Calculated properties

Sc4Te3Se (space group Cmmm) by r2SCAN meta-GGA → bulk modulus B_0 71 GPa
Ti2MnAl3 intermetallic (space group P6_3/mmc) by r2SCAN meta-GGA → bulk modulus B_0 114 GPa
Mo2Ca3Si3O12 (space group Ia-3d) by r²SCAN+U → bulk modulus B_0 146 GPa
ZrCrB4 (zirconium chromium boride) (space group Cmmm) by r2SCAN meta-GGA → bulk modulus B_0 247 GPa
Sr6RhAg2 intermetallic (space group P2_1/c) by r2SCAN meta-GGA → bulk modulus B_0 20 GPa
ScMgPtZn intermetallic (space group F-43m) by r2SCAN meta-GGA → bulk modulus B_0 106 GPa
calcium subnitride (space group P-3m1) by r²SCAN+rVV10 → bulk modulus B_0 37 GPa; vs measured: Ca2N (R-3m): bulk modulus = 45 GPa (synchrotron powder XRD in a diamond-anvil cell at room temperature)
Nb2Rh6B (niobium rhodium boride) (space group Fm-3m) by r2SCAN meta-GGA → bulk modulus B_0 267 GPa
CuCaSbTe3 (space group P2_1/m) by r²SCAN+rVV10 → bulk modulus B_0 40 GPa
La5Al2 intermetallic (space group Ibam) by r2SCAN meta-GGA → bulk modulus B_0 39 GPa
Co7Ga3 (space group C2/m) by r2SCAN meta-GGA → bulk modulus B_0 184 GPa
GaRhO3 (gallium rhodium oxide) (space group R-3) by r2SCAN meta-GGA → bulk modulus B_0 236 GPa
CoPdF6 (space group R-3) by r²SCAN+U → bulk modulus B_0 43 GPa
VCrCo2 intermetallic (space group P4/mmm) by r2SCAN meta-GGA → bulk modulus B_0 200 GPa
Co3Ni intermetallic (space group P2_1/m) by r2SCAN meta-GGA → bulk modulus B_0 228 GPa
Cu3Ti2Nb2O12 (copper titanium niobium oxide) (space group C2/m) by r2SCAN meta-GGA → bulk modulus B_0 229 GPa